Computed values

At the DFT (PBEsol) level, Li3MoO3F3 in R3 (-1% biaxial strain in the (0001) plane) (remark: without LO-TO splitting) shows a highest optical phonon frequency at Γ of 922 cm⁻¹. At the hybrid DFT (HSE06) level, Ni2Au in I4/mmm (remark: doubtful: the cell isn't fully relaxed) shows a ΔEf of -0.03 eV per atom. At the hybrid DFT (HSE06) level, Ga5Mg in P-62m (remark: without LO-TO splitting) shows a highest optical phonon frequency at Γ of 200 cm⁻¹. At the r2SCAN+rVV10 level, PtTe5 in Cmmm (at 3 GPa) shows a maximum distance from Te to its first-shell neighbors of 3.255 Å and a volumetric change of -6.877 %. At the DFT (PBEsol) level, TiSr6O8 in Fm-3m shows a conduction-band effective mass of 1.07 m_e. According to DFT (PBEsol), AgNiLa2 in R3m has a lowest zone-centre optic mode frequency (negative when imaginary) of 64.14 cm⁻¹. According to DFT-LDA, RhNaF6 in R-3 has a N(E) within ~0.2 eV of EF of 0.864 states/eV per atom, a spin polarization P close to the Fermi level of -99.91 % and a maximum site-projected spin moment of 1.175 μB. According to PBEsol+DMFT, VRuPdAu in Pmmm has a largest persistent d-electron local moment in the paramagnet of 0.681 μB, a largest instantaneous d-shell magnetic moment of 2.025 μB and a quasiparticle mass enhancement factor m*/mb of 1.579. At the SevenNet-l3i5 (machine-learned potential) level, Bi4O7 in P-1 (-3% biaxial strain in the (100) plane) shows a strain-induced change in total energy of 15.14 meV/atom and an average in-plane stress (tensile positive) of -5.286 GPa. According to HSE12s, Co2YP2 in I4/mmm has a N(E) within ~0.2 eV of EF of 0.235 states/eV per atom, a spin polarization P close to the Fermi level of -8.77 % and a maximum site-projected spin moment of 1.272 μB. At the PBE0 level, SiC in P42/mnm (-3% uniaxial strain along [100]) shows a calculated direct band gap of 4.233 eV. Measurements on unstrained SiC (cubic, F-43m) find a smallest direct gap of 6.0 eV (300 K). At the SevenNet-0 (machine-learned potential) level, SnLiNaO3 in C2 shows a ΔEf of -1.75 eV per atom. At the DFT-LDA level, TiSi3C4 in Amm2 (remark: doubtful) shows a conduction-band effective mass of 0.54 m_e. At the r2SCAN+D4 level, Ag3PS4 in Pmn21 (-0.5% biaxial strain in the (100) plane) shows a volume of 20.9 A^3/atom. When unstrained Ag3PS4 (Pmn21) is measured, the volume is 21.32 Å³/atom (diffraction). According to SCAN+rVV10, SnAlTi4C2 in P-6m2 (remark: doubtful: it includes the strain energy of another functional's geometry) has a ΔEf of -0.84 eV per atom. At the AM05 level, cubic Fe3O4 (at 5 GPa) (remark: doubtful: the run may have ended in a false, metastable or unconverged electronic or spin state) shows a maximum site-projected spin moment of 3.645 μB. As measured, Fe3O4 (Fd-3m) at ambient pressure has an ordered moment of 4 μB (powder, for Fe, 298 K, A (tetrahedral) site, room temperature uncertain). At the PET-MAD-S 1.6 (machine-learned potential) level, Al4AuCu in I422 (on the lattice of Mg4AuCu) shows a lowest zone-centre optic mode frequency (negative when imaginary) of 48.98 cm⁻¹. At the PET-OMAD-S+D3(BJ) (machine-learned potential) level, SnCs2Cl2I2 in I4/mmm shows a lowest zone-centre optic mode frequency (negative when imaginary) of 25.90 cm⁻¹. At the PET-OMat-S (machine-learned potential) level, Zr6MoTi2N3 in C2/m shows a G_Hill of 55.42 GPa, an aggregate Young's modulus Y (VRH) of 146.0 GPa, a maximum zone-centre vibrational frequency of the computational cell of 645.9 cm⁻¹, a ΔE_mix vs. Immm MoZr2N and Immm TiZr2N of -12.29 meV/atom, a VRH Poisson's ratio of 0.317 and an aggregate compressional wave velocity VP of 5.684 km/s. According to HISS, HfTeH2 in R3m has a lowest zone-centre optic mode frequency (negative when imaginary) of 144.8 cm⁻¹. According to DFT (r2SCAN), TaRbF6 in Fm-3m (+1% uniaxial strain along [001]) has a density ρ of 2.979 g/cm³, a mean NN distance of 2.020 Å, a smallest first-neighbour distance of tantalum of 1.907 Å, a maximum distance from Ta to its first-shell neighbors of 1.908 Å and an average transverse strain of -0.053 %. At the hybrid DFT (HSE06) level, Zn4HgSSe4 in R3m (+0.5% biaxial strain in the (10-10) plane) shows a lowest zone-centre optic mode frequency (negative when imaginary) of 26.16 cm⁻¹. According to DFT (r2SCAN), TlRb2NaF6 in R-3 has an average high-frequency dielectric constant of 2.194, a mean long-wavelength refractive index of 1.481 and a Δn (ne − no) of -0.001. According to DFT-LDA, InFrTe2 in P63/mmc has a θD^el of 140.3 K.